- Sn2ZrPbO6 (space group P4mm): MACE-MPA-0 (machine-learned potential) volume 15 Å³/atom
- C2H6Zn (space group P2_1/c): HSE06+D3 volume 10 Å³/atom; vs experiment: volume 10.61 Å³/atom (150 K, diffraction)
- Sn3S4Te2 (space group P3m1): r²SCAN+D3(BJ) volume 26 Å³/atom
- Cr3S4 (space group R-3), at 8 GPa: SevenNet-0 (machine-learned potential) volume 15 Å³/atom; vs experiment: Cr3S4 (C2/m) at ambient pressure: volume 15.71 Å³/atom (diffraction)
- ScO2 (space group C2/m), -2.4% biaxial strain in the (001) plane: SevenNet-l3i5+D3(BJ) (machine-learned potential) volume 10 Å³/atom
- alpha-PbO2-type GeO2 (space group Pbcn): rigid-ion Morse (force field) volume 9 Å³/atom; vs experiment: GeO2 (P42/mnm): volume 9.23 Å³/atom (diffraction)
- BaCu2P2 (space group P4/nmm), +1.5% biaxial strain in the (001) plane: MACE-MPA-0 (machine-learned potential) volume 19 Å³/atom
- HgZn2S2Se (space group R3m): HSE06 volume 23 Å³/atom
- HgZn5S5Se (space group P3m1): Stillinger-Weber (force field) volume 21 Å³/atom
- Al3BAs4 (space group Cm): AM05 volume 20 Å³/atom
- Lu2IrCo (space group P4/mmm): PET-OMat-S (machine-learned potential) volume 18 Å³/atom
- TiNi5Cu10 (space group Cmmm): r2SCAN volume 11 Å³/atom
- NS3F (space group Pc): rev-vdW-DF2 volume 20 Å³/atom
- PbSi6C3Ge4 (space group R3m): PET-MAD-S 1.6 (machine-learned potential) volume 18 Å³/atom
- Y3AgPd2Si2Ge (space group Amm2), +2% uniaxial strain along [100]: SevenNet-0 (machine-learned potential) volume 20 Å³/atom
- Zr4Ir4Si3Ge (space group Pm), -1.5% uniaxial strain along [100]: r2SCAN volume 16 Å³/atom
- cubic CaZrO3 (space group Pm-3m): PET-OMat-S+D3(BJ) (machine-learned potential) volume 14 Å³/atom; vs experiment: volume 12.99 Å³/atom (diffraction)
- YSO (space group Cm): r2SCAN volume 18 Å³/atom
- PbTaNO2 (space group P4mm): PBEsol volume 13 Å³/atom
- MgCl2 (space group Fm-3m): rVV10 volume 21 Å³/atom; vs experiment: MgCl2 (P-3m1): volume 22.68 Å³/atom (diffraction)
- rock-salt BaS (space group Fm-3m): mBEEF volume 33 Å³/atom; vs experiment: volume 32.58 Å³/atom (diffraction)
- Eu2Rh2Al8SiGe3 (space group I4mm), at 4 GPa: MACE-MPA-0 (machine-learned potential) volume 18 Å³/atom
- Cd4SSe2Te (space group Amm2), at 2 GPa: PET-OMAD-S (machine-learned potential) volume 28 Å³/atom
- SbS2 (space group C2/m): MACE-MPA-0+D3(BJ) (machine-learned potential) volume 25 Å³/atom